Calculations on α-quartz germania with MACE-MPA-0 (machine-learned potential) yield a V/N of 14.4 Å3/atom. In the lab, it shows a volume of 13.53 Å³/atom (diffraction).
Calculations on TiSn4S8Se2 (space group P3m1, trigonal) with rev-vdW-DF2 yield a V/N of 22.9 Å3/atom.
With SevenNet-0 (machine-learned potential), we obtain for AgCu2Ti (space group F-43m, cubic) a V/N of 14.7 Å3/atom.
With DFT (PBE), we obtain for Mg4CdSe5 (space group R3m) a V/N of 27.5 Å3/atom.
With SevenNet-0 (machine-learned potential), we obtain for 2H-AgCoO2 (space group P63/mmc) (+0.75% biaxial strain in the (0001) plane) a V/N of 11.7 Å3/atom.
Calculations on CrNbCSi (space group R3m, rhombohedral) ((0001) in-plane biaxial strain of +1%) with PET-OMat-S (machine-learned potential) yield a V/N of 12.8 Å3/atom.
Calculations on TiWO5 (space group Pm, monoclinic) with r2SCAN meta-GGA yield a V/N of 12.0 Å3/atom.
Calculations on Sr2LaRuO6 (space group R-3, rhombohedral) with r2SCAN meta-GGA yield a V/N of 14.8 Å3/atom.